Computed values

Ti10Ga3As3 (space group P-62m)
functional: r²SCAN
rigidity modulus: 82 GPa
modulus of elasticity in tension: 206 GPa

WMoO4 (space group P-1)
functional: r2SCANh
calculated Eg^dir: 0.81 eV
calculated density: 8.52 g/cc
energy relative to competing phases: -35 meV atom⁻¹

Ta11Al4 (space group P42/mnm)
functional: r²SCAN
formation energy from the elements: -0.20 eV/atom

YAsTe (space group Pnma)
functional: r2SCAN+D4
formation energy from the elements: -1.38 eV/atom

Cd2Si2AsP3 (space group C2), (30-1) surface
functional: r²SCAN
E_vac − E_VBM: 5.43 eV

BaNb4O11 (space group P6322)
functional: HSE
calculated Eg^dir: 4.31 eV
calculated energy gap including spin-orbit interaction: 4.07 eV

ZrFe3Ge2 (space group Pnma)
functional: r²SCAN
bulk modulus B0: 138 GPa

La3In5 (space group Cmcm)
functional: r2SCAN+rVV10
mean atomic volume: 29.1 Å³ per atom

La3YSc4O12 (space group Pm)
functional: HSE
calculated E_gap: 5.96 eV

CsYCdSe3 (space group Cmcm)
functional: r2SCAN+rVV10
mean atomic volume: 31.1 Å³ per atom
experiment: volume 30.91 Å³/atom (153 K, diffraction)

Cu3GeTe4 (space group I-42m), neutral vacancy on the Te sublattice
functional: r2SCAN+rVV10
change in net magnetic moment per vacancy: 0.00 Bohr magnetons

Nb2B (space group I4/mcm)
functional: r2SCAN+rVV10
calculated density: 7.97 g/cc
energy relative to competing phases: 91 meV atom⁻¹
E_coh: 7.13 eV/atom
density of states at the Fermi energy: 0.54 per eV per atom